Within PBE, LiBaBi in P-62m, hexagonal is found to have a formation energy per atom of -0.80 eV/atom.
TaSi4C2Ge3 in R3m, rhombohedral was studied in rev-vdW-DF2, where its theoretical density equals 5.513 g/cm^3, its ⟨dNN⟩ equals 2.161 Å, its a-axis length equals 3.059 Å, its lattice parameter c equals 59.66 Å and its average distance from the Ta site to the atoms in its nearest-neighbour shell equals 2.362 Å.
Within LDA, β-silicon nitride is found to have an E − E(P31c) of -2.45 meV atom⁻¹.
Within PET-OMat-S (machine-learned potential), NiSi in Pmmn (-1.2% uniaxial strain along [010]) is found to have a min. optical phonon freq. at Γ (imag. as negative) of 180.8 cm-1.
Within PBE, TaNb3O8 in Pmmm (+2% biaxial strain in the (010) plane) is found to have an a-axis length of 2.974 Å, a lattice parameter b of 6.958 Å, a lattice parameter c of 7.166 Å, a theoretical density of 6.582 g/cm^3, a ⟨dNN⟩ of 2.052 Å and a shortest O–neighbor distance in the first coordination shell of 2.020 Å.
Within PBEsol, double perovskite Ba2YBiO6 is found to have an a-axis length of 8.566 Å, a theoretical density of 7.064 g/cm^3 and a ⟨dNN⟩ of 2.289 Å. In the lab, it shows a = 8.568 Å (cubic ordered perovskite).
CsCl-type indium monoselenide was studied in PBE, where its average Fermi velocity equals 7.375 10⁵ m/s and its E − E(I4/mcm) equals 259.6 meV atom⁻¹.
Within PBE, Y2ScInN4 in I4/mmm, tetragonal (biaxial ε∥ = +2%, (110) plane) is found to have an atomic volume of 14.0 A^3/atom.
brannerite-type zinc metavanadate in C2/m, monoclinic was studied in PBEsol, where its calculated minimum vertical band gap equals 2.239 eV. In experiments on it, the smallest direct gap is 2.6 eV (powder, diffuse reflectance).
TiCu in P-6m2, hexagonal (under biaxial strain of -2.4% in the (0001) plane, other dimensions fixed) was studied in PBEsol, where its ⟨dNN⟩ equals 2.591 Å, its shortest Cu–neighbor distance in the first coordination shell equals 2.591 Å and its longest Cu bond length in the first coordination shell equals 2.713 Å.
Within PBEsol, CsCl-type cobalt aluminide is found to have an elastic tensor component C44 of 154.9 GPa, a Poisson's ratio νH in the Hill approximation of 0.246, a longitudinal sound velocity vl (polycrystalline) of 7.477 km/s, an isotropic aggregate VS of 4.341 km/s and a Debye temperature from elastic constants of 640.7 K. Measurements on it find a Debye temperature of 630 K (calorimetric, adiabatic low-temperature calorimetry).
Within revPBE, CuAu-I ordered InGaAs2 in P-4m2 is found to have an atomic volume of 27.2 A^3/atom.
Within PBEsol, Cd2As3I in C2/c, monoclinic is found to have an atomic volume of 26.2 A^3/atom. In the lab, it shows a volume of 26.35 Å³/atom (diffraction).
Within PBE, Li2MnO2F in Cc (+2% biaxial strain in the (001) plane) is found to have a magnetic moment per atom of 0.67 μB per atom.
ordered Ba0.25Sr0.75F2 in R-3m, rhombohedral was studied in PET-MAD-S 1.6+D3(BJ) (machine-learned potential), where its atomic volume equals 16.9 A^3/atom.
W7Cr in C2/m, monoclinic was studied in GFN1-xTB (tight binding), where its atomic volume equals 16.5 A^3/atom.
LiAuO in I4/mmm, tetragonal (fixed LiAgO cell) was studied in revPBE+D3(BJ)+U, where its calculated E_gap equals 0.97 eV.
CrVS4 in P-6m2, hexagonal was studied in r2SCAN, where its magnetic moment per atom equals 0.16 μB per atom.
Ga5AlN6 in Cm, monoclinic was studied in PET-OMat-S (machine-learned potential), where its min. optical phonon freq. at Γ (imag. as negative) equals 144.7 cm-1.
TaMoO4 in P21/c, monoclinic was studied in PBEsol, where its theoretical density equals 8.928 g/cm^3, its ⟨dNN⟩ equals 2.014 Å, its a-axis length equals 5.045 Å, its lattice parameter b equals 5.013 Å, its lattice parameter c equals 5.016 Å and its conventional-cell β equals 91.67 degrees.
Within PBE, In3Al2P5 in R3m (-1.2% biaxial strain in the (0001) plane) is found to have an average electron effective mass of 0.11 m0.
Within LDA, MgY2Te4 in P-6m2, hexagonal (biaxial ε∥ = +2%, (0001) plane) is found to have a directionally averaged hole effective mass (harmonic mean) of 0.722 m0, an E(ε) − E(0) of 6.898 meV atom⁻¹ and an average in-plane stress (tensile positive) of 1.393 GPa.
Within PBE+U, Cu2NiV3O8 in C2/m is found to have an a-axis length of 10.28 Å, a lattice parameter b of 6.038 Å, a lattice parameter c of 6.075 Å and a conventional-cell β of 126.1 degrees.
SiZrCrN3 in P3m1, trigonal was studied in PBE, where its magnetic moment per atom equals 0.00 μB per atom.